NbW$_{3}$S$_{6}$Se$_{2}$ (P3m1, no. 156)
functional: PBE+D3(BJ)
density of states within about 0.4 eV of the Fermi level: 0.198 states/eV per atom

Ru$_{2}$IrNi (P$\bar{6}$m2, no. 187)
functional: vdW-DF2
formation energy: 0.07 eV/atom

GeBi$_{4}$Te$_{7}$ (P$\bar{3}$m1, no. 164)
functional: r²SCAN
remark: doubtful: it includes the strain energy of another functional's geometry
formation energy: -0.21 eV/atom
observed: formation enthalpy -231.7 kJ/mol (powder, 298 K, EMF of concentration cells)

SnGeBi4Se8, sheet
functional: r²SCAN
remark: doubtful
ionization energy: 5.84 eV

TiO2 (P3221), +2.4% biaxial strain in the (11-20) plane
functional: GGA-PBEsol
lowest optical phonon at the zone centre (negative if imaginary): 50.47 cm⁻¹
mean electronic relative permittivity: 3.684
long-wavelength refractive index (mean over directions): 1.919
observed: unstrained TiO2 (anatase, I41/amd): refractive index 2.55 (powder); unstrained TiO2 (rutile, P42/mnm): electronic permittivity 7.37 (weighted mean over directions)

barium iron niobate (P4/mmm, no. 123)
functional: AM05
remark: not the ground state
net magnetic moment: 0.40 μB/atom

SnSSe (R3m)
functional: optB88-vdW
volume: 24.5 Å³/atom

Pd$_{2}$AgCu (Fm$\bar{3}$m, no. 225)
functional: PET-OMat-S (machine-learned potential)
lowest optical phonon at the zone centre (negative if imaginary): 134.9 cm⁻¹

GeSi$_{2}$O$_{6}$ (C2, no. 5)
functional: GW (G0W0 from PBE)
calculated band gap: 7.83 eV

SrZn$_{2}$P$_{2}$ (P$\bar{3}$m1, no. 164), +4.5% shear, axes [11$\bar{2}$0] and [0001]
functional: GGA-PBEsol
mean distance to the nearest neighbour: 2.535 Å
shortest distance from P to its first shell of neighbours: 2.419 Å
longest distance from P to its first shell of neighbours: 2.502 Å

rock-salt lanthanum monoselenide (Fm$\bar{3}$m, no. 225)
functional: WC
density of states within about 0.2 eV of the Fermi level: 0.573 states/eV per atom
mean Fermi velocity: 7.194 10⁵ m/s

CdMn$_{3}$Te$_{4}$ (P$\bar{3}$m1, no. 164), 3 GPa
functional: optB86b-vdW
remark: doubtful
density of states within about 0.2 eV of the Fermi level: 0.397 states/eV per atom
spin polarisation near the Fermi level: 13.28 %

ordered In$_{0.5}$Ga$_{0.5}$N (P$\bar{4}$m2, no. 115), +1% biaxial (001) strain at constant perpendicular cell length
functional: r²SCAN+D4
lowest optical phonon at the zone centre (negative if imaginary): 152.2 cm⁻¹

CuAu-ordered Ga$_{0.5}$Al$_{0.5}$N (P$\bar{4}$m2, no. 115)
functional: SCAN
remark: doubtful: it includes the strain energy of another functional's geometry
formation energy: -1.16 eV/atom

CdMg$_{2}$ZnO$_{4}$ (Amm2, no. 38), +2.4% biaxial (001) strain at constant perpendicular cell length
functional: GGA-PBEsol
calculated smallest direct gap: 1.451 eV

PbTiO$_{2}$Te (P4/mmm, no. 123)
functional: r²SCAN
remark: without LO-TO splitting
highest zone-center phonon frequency: 346 cm-1

In3GaO6 (R3), -3% biaxial strain in the (0001) plane
functional: HSE06@PBE
calculated band gap: 2.83 eV

zirconia (P4$_{2}$/nmc, no. 137), -1.5% isotropic strain within the (001) plane
functional: GW (G0W0 from PBE)
calculated band gap: 5.67 eV
observed: unstrained ZrO2 (tetragonal, P42/nmc): band gap 5.8 eV

GeTiO$_{4}$ (P312, no. 149), +1% biaxial (0001) strain at constant perpendicular cell length
functional: r²SCAN
remark: doubtful
hole mass (harmonic mean over directions): 2.523 m_e

thiospinel manganese thiochromite
functional: PET-OMat-S (machine-learned potential)
remark: not the ground state
volume: 18.5 Å³/atom
observed: volume 18.45 Å³/atom (diffraction)

ordered MgS$_{0.25}$Se$_{0.75}$ (R3m, no. 160)
functional: PW91
volume: 26.4 Å³/atom

AuZr2 (I4/mmm)
functional: LDA
formation energy: -0.45 eV/atom

B$_{3}$N$_{2}$P (Imm2, no. 44), -1.6% [100] uniaxial strain
functional: PET-OMAD-S (machine-learned potential)
volume: 7.6 Å³/atom

Ti4CoAlN2 (P-6m2), +1.5% uniaxial strain along [0001]
functional: r²SCAN
mean transverse strain: -0.326 %